First-principles data

| Crystal | Space group | System | lab value | Method | Remark | Result |
|---|---|---|---|---|---|---|
| TiFe | Pm-3m | neutral Ti vacancy, 32-atom cell | - | WC | - | electronic DOS in a window of about ±0.4 eV centered on the Fermi energy 0.526 states/eV per atom |
| Ti | Fm-3m | - | Ti (P63/mmc): volume 17.64 Å³/atom (diffraction) | RPBE | - | atomic volume 17.8 Å3/atom |
| HfS2 | P63/mmc | sheet, 1 layer | bulk HfS2 (P-3m1): band gap 1.9 eV | HSE | - | computed band gap 1.81 eV |
| trigonal Au$_{3}$Ga$_{2}$Ba | #164 | - | - | AM05 | doubtful: it includes the strain energy of another functional's geometry | ΔE$_{f}$ -0.47 eV per atom |